SevenNet-0 (machine-learned potential) gives cubic AuNi2Si (Fm-3m) a V/N of 12.8 Å^3/atom.
LDA gives GeSi7 (P-4m2) a V/N of 19.9 Å^3/atom.
PBEsol gives tetragonal WMoGeSi3 (P4mm) a V/N of 13.7 Å^3/atom.
GFN1-xTB (tight binding) predicts that Ti (P6/mmm) has a V/N of 18.2 Å^3/atom. In experiments on Ti (P63/mmc), the volume is 17.66 Å³/atom (diffraction).